{"formula": "Rb6OPo2", "sg": "P-3m1", "xc": "rev-vdW-DF2", "remark": "doubtful", "directionally averaged hole effective mass (harmonic mean) [m_0]": 0.801}
{"formula": "Pb4CdSTe4", "sg": "R-3m, No. 166", "xc": "HSE06", "calculated Eg (direct) [eV]": 1.090}
{"formula": "TiPtS2Se2", "sg": "P-3m1, No. 164", "case": "under 6 GPa", "xc": "LDA+SOC", "density of states within about 0.2 eV of the Fermi energy [states/eV per atom]": 0.256}
{"formula": "SnSi7", "sg": "R3", "case": "+1.5% biaxial strain in the (0001) plane", "xc": "SCAN0", "volume [A^3/atom]": 20}
{"formula": "B8 BaO", "xc": "B3LYP", "frequency of the lowest Γ-point optical mode (negative values denote imaginary frequencies) [cm-1]": 73.30}
{"formula": "herzenbergite (SnS)", "case": "[010] axis strained by -2.25%, remaining dimensions unchanged", "xc": "SCAN+rVV10", "calculated Eg (direct) [eV]": 1.179, "experiment": "unstrained SnS (orthorhombic, Pnma): smallest direct gap 1.3 eV (approximate)"}
{"formula": "Ti2RhNi", "sg": "P4/mmm, No. 123", "xc": "PET-OMat-S (machine-learned potential)", "c44 [GPa]": 51.02, "Poisson's ratio (Voigt–Reuss–Hill average)": 0.389, "vL (polycrystal) [km/s]": 5.462, "polycrystalline transverse sound velocity [km/s]": 2.331, "Debye temperature from elastic constants [K]": 323.5}
{"formula": "MgZn3S2Se2", "sg": "Fmm2", "xc": "LDA", "volume [A^3/atom]": 21}
{"formula": "VMoS2Se2", "sg": "P-6m2, No. 187", "xc": "HSE06", "density of states within about 0.2 eV of the Fermi energy [states/eV per atom]": 0.118, "degree of spin polarisation around EF [%]": 32.03, "maximum spin magnetic moment on a single atom [μ_B]": 1.162}
{"formula": "scheelite-type CaMoO4", "sg": "I41/a", "case": "-1.5% uniaxial strain along [110]", "xc": "r2SCAN", "volume [A^3/atom]": 13, "experiment": "unstrained CaMoO4 (I41/a): volume 12.99 Å³/atom (298 K, diffraction)"}
{"formula": "Nb2RuAl3", "sg": "P63/mmc, No. 194", "xc": "revTPSS", "density of states within about 0.4 eV of the Fermi energy [states/eV per atom]": 0.662}
{"formula": "La3NAs2", "sg": "Immm, No. 71", "xc": "PBEsol", "volume [A^3/atom]": 25}
{"formula": "CsPSSe2", "sg": "Immm", "xc": "TM", "volume [A^3/atom]": 31}
{"formula": "GaAl2P3", "sg": "P3m1, No. 156", "case": "-3.6% (0001) biaxial strain", "xc": "r2SCAN", "frequency of the lowest Γ-point optical mode (negative values denote imaginary frequencies) [cm-1]": 85.66, "orientation-averaged phonon thermal conductivity at 300 K [W/mK]": 55.41, "lattice contribution to the thermal conductivity normal to the c axis at 300 K [W/mK]": 62.35, "lattice contribution to the c-axis thermal conductivity at 300 K [W/mK]": 41.53, "mean κ_lat of the monoisotopic crystal at T = 300 K [W/mK]": 57.16}
{"formula": "ordered Rb0.5Li0.5CuBr2", "sg": "I222, No. 23", "xc": "PBEsol", "me* [m_0]": 0.54}
{"formula": "ScCoC2", "sg": "Amm2, No. 38", "xc": "PET-OMAD-S (machine-learned potential)", "G_VRH [GPa]": 106.5, "Young's modulus (Voigt–Reuss–Hill average) [GPa]": 269.5, "Poisson's ratio (Voigt–Reuss–Hill average)": 0.266, "vL (polycrystal) [km/s]": 7.980, "polycrystalline transverse sound velocity [km/s]": 4.509, "Debye temperature from elastic constants [K]": 689.9}